Calculated properties

PBE run on PtWO4 (P2/c) finished: ΔHf = -1.27 eV/atom
r2SCAN run on MgZn4O5 (C2/m), -1.5% biaxial strain in the (001) plane finished: CBM effective mass = 0.25 m₀
PBE run on ordered Hf0.4Ti0.6C (R-3m) finished: DOS near EF (about ±0.2 eV) = 0.156 states/eV per atom
PBE run on Ce2O2Te (I4/mmm) finished: mean atomic volume = 21.1 Å^3/atom [measured: volume 21.57 Å³/atom (diffraction)]
optB88-vdW run on AgSbHf2O6 (R3), in the AgSbTi2O6 lattice finished: calculated VBM–CBM gap = 2.45 eV
PET-OMAD-S (machine-learned potential) run on Ga3P2Sb (P3m1), in the In3P2Sb lattice finished: C44 = 27.76 GPa, νH = 0.026, longitudinal sound speed in the polycrystalline material = 3.823 km/s, transverse elastic wave velocity in the polycrystal = 2.667 km/s, Debye characteristic temperature from elastic data = 283.3 K
PBE+D3 run on Li16Sb2N8O (R-3) finished: mh* (harmonic average over directions) = 0.853 m₀
HSE06@PBE run on ordered Cs0.5Li0.5TaO3 (Amm2), in the RbLiTa2O6 lattice finished: calculated lowest direct bandgap = 4.656 eV
TPSS run on YLuSi2O7 (C2), uniaxially strained by -0.8% along [001] finished: mh* (harmonic average over directions) = 2.346 m₀, energy difference ΔE with respect to the unstrained lattice = 0.804 meV per atom, uniaxial stress (+ tensile, − compressive) = -1.024 GPa
LDA run on B2 IrAl finished: mean atomic volume = 13.2 Å^3/atom
PBE run on PtPdSe2S2, two-dimensional (2D) nanosheet (remark: doubtful) finished: CBM depth below vacuum = 4.40 eV
PBE run on AlB2N3 (Cm) finished: mean atomic volume = 9.6 Å^3/atom
rev-vdW-DF2 run on AlPb2NbO6 (Amm2), Amm2 ordering, 67% unlike pairs (remark: doubtful: it includes the strain energy of another functional's geometry) finished: ΔE vs. Pmm2 order = 15.07 meV per atom
SevenNet-l3i5 (machine-learned potential) run on Sn3CO8 (Cmmm) (remark: without LO-TO splitting) finished: highest Γ-point phonon frequency = 814 cm^-1
PBEsol run on Zr2GeO6 (Immm), in the Zr2HfO6 lattice finished: mean distance to the closest neighbouring atom = 2.147 Å, Ge-site bond length averaged over the 8 nearest neighbours = 2.138 Å
WC run on MoSiC2 (P3m1), under biaxial strain of +3% in the (10-10) plane, other dimensions fixed finished: average Fermi velocity = 3.313 10⁵ m/s